Simulation summary

Si2CGe(100) slab (space group Pmn21), 9.7 Å film | DFT (PBE) | calculated band gap E_g: 0.35 eV
Fe2Co5, (100) thin film, about 8 Å thick ({310} on the underlying cubic axes), with Mn for the outermost Fe | DFT (PBE) | ⟨d_NN⟩: 2.402 Å | thickness t measured between outermost atomic centres: 6.981 Å | substituent–host nearest-neighbor distance in the film: 2.570 Å
VGeO4(100) slab (space group Cmmm), 12.7 Å film | DFT (PBEsol) | net spin moment: 0.16 μB/atom
CaF2-type PtAl2(111) slab, 13.6 Å film | DFT (PBE) (remark: doubtful: it includes the strain energy of another functional's geometry) | E_surf: 1.20 J/m2
CoFe(010) slab (space group Amm2), 6.0 Å film | DFT (PBE) | ⟨d_NN⟩: 2.414 Å | film thickness (nucleus to nucleus): 4.062 Å | min. internuclear distance: 2.380 Å
Zr5Al2C3 (space group C2/m), W substituting for Zr (site 3 of 3), 1 in 15 | DFT (PBE) (remark: doubtful: it includes the strain energy of another functional's geometry) | energy of substitution: 0.95 eV
BN (space group Fmm2) | rev-vdW-DF2 | average volume per atom: 8.9 Å³ per atom [experiment: BN (F-43m): volume 5.91 Å³/atom (diffraction)]
LiGaCl4 (space group C2/m), free-standing 2D crystal, 1 layer | PET-OMAD-S+D3(BJ) (machine-learned potential) | cleaving energy: 0.27 J/m2
Sr3CrN3(0001) slab (space group P63/m), 7.9 Å film | DFT (PBE) (remark: doubtful) | electron work function: 2.63 eV
In9Al2GaAs12 (space group Cm) | DFT (PBE) | average volume per atom: 28.1 Å³ per atom
Bi3Sb3SeS2Te6 (space group Cm) | MACE-MPA-0+D3(BJ) (machine-learned potential) | bulk elastic modulus: 34 GPa
ordered W0.5Mo0.5Se2 (space group P-6m2), neutral vacancy on the selenium sublattice (V_Se) (next to 3 Mo), under -1.2% of biaxial strain in the (0001) plane, 24-atom cell | HSE03 | calculated maximum gap around the Fermi energy: 0.550 eV | calculated ε(lowest unoccupied) − ε(highest occupied): 0.550 eV [experiment: W0.5Mo0.5Se2 (monolayer, P63/mmc): optical gap 1.57 eV (monolayer, 300 K, photoluminescence)]
V2CO (space group R-3m) | DFT-LDA | single-crystal elastic constant C13: 188.9 GPa | single-crystal elastic constant C33: 469.8 GPa | single-crystal elastic constant C44: 123.7 GPa
marcasite-type RuSb2, substitutional cobalt impurity at the ruthenium site (Co_Ru), 1 in 8 | rSCAN | net spin magnetisation per cell: 1 Bohr magnetons | max. atomic spin moment m_s: 0.963 Bohr magnetons
HfSi2GeO8 (space group P-1) | DFT (PBEsol) | density ρ: 6.518 g cm⁻³ | ⟨d_NN⟩: 1.810 Å | unit-cell parameter a: 4.414 Å | unit-cell parameter b: 5.207 Å | c-axis lattice parameter: 5.210 Å | mean Si–neighbor distance (6 nearest neighbors): 1.809 Å
ordered Cd0.25Mg0.25Zn0.5O (space group Pm) | MACE-MPA-0 (machine-learned potential) | enthalpy of formation: -1.74 eV atom⁻¹
YScInN3(010) slab (space group Imm2), 7.0 Å film | DFT-LDA | calculated smallest direct gap: 1.311 eV
ordered SnS0.5Se1.5 (space group Pm) | PBEsol+D3 (remark: doubtful: it includes the strain energy of another functional's geometry) | enthalpy of formation: -0.40 eV atom⁻¹
zinc-blende SnC (space group F-43m), (110) surface, 5.4 Å film, hydrogen-capped | DFT (PBEsol) | electron affinity χ: 2.36 eV
ordered AlSb0.75As0.25 (space group P-43m) | PET-MAD-S 1.6 (machine-learned potential) | bulk elastic modulus: 54 GPa
Ga5InN6 (space group P3m1), neutral vacancy on the nitrogen sublattice (V_N) (site 5 of 6), 48-atom cell, from the pure elements | r2SCAN+D4 | ΔE_f: 3.95 eV
Heusler LiPd2Ga (space group Fm-3m) | DFT (PBE) (remark: doubtful) | density of electronic states g(E) within roughly 0.4 eV on either side of the Fermi level: 0.362 states/eV per atom
WMo2 (space group Fmmm) | EAM (force field) | average volume per atom: 15.8 Å³ per atom
SbAsO4, substitutional nitrogen impurity at the oxygen site (N_O) (site 3 of 3) in a sheet, 1 in 16 | DFT (PBEsol) | net spin magnetisation per cell: 1 Bohr magnetons | max. atomic spin moment m_s: 0.546 Bohr magnetons
ZrSSe, free-standing 2D crystal | HSE06 hybrid DFT | calculated band gap E_g: 1.46 eV
PtNi3(100) slab (space group C2/m), 12.7 Å film | MEAM (force field) | E_surf: 1.61 J/m2
Ti3C2Ge MAX phase, substitutional boron impurity at the carbon site (B_C), 25% B | r2SCAN meta-GGA (remark: doubtful: the average over energy may be far from the value at the Fermi level itself, and can even change the other way) | density of electronic states g(E) within roughly 0.4 eV on either side of the Fermi level: 0.342 states/eV per atom
InGa2AsSb2(11-20) slab (space group P3m1), 6.6 Å film | BLYP | electron affinity χ: 3.94 eV
ordered In0.2Al0.8P (space group Cm), neutral interstitial aluminum (Al_i), 30-atom cell | HSE06 hybrid DFT (remark: doubtful) | calculated maximum gap around the Fermi energy: 0.927 eV | net spin magnetisation per cell: 0.500 Bohr magnetons | max. atomic spin moment m_s: 0.023 Bohr magnetons
Cd2HF3 (space group Pn-3m) | PBE+D3 (remark: doubtful: it includes the strain energy of another functional's geometry) | mixing energy relative to CdF2 and CdH2 in the Fm-3m structure: -5.923 meV per atom
TiTaSi4 (space group Amm2), (010) surface, 7.1 Å film | r2SCAN+SOC (remark: doubtful: it includes the strain energy of another functional's geometry) | E_surf: 1.86 J/m2
hexagonal close-packed Al | PET-OMAD-S (machine-learned potential) | average volume per atom: 16.3 Å³ per atom [experiment: Al (Fm-3m): volume 16.60 Å³/atom (diffraction)]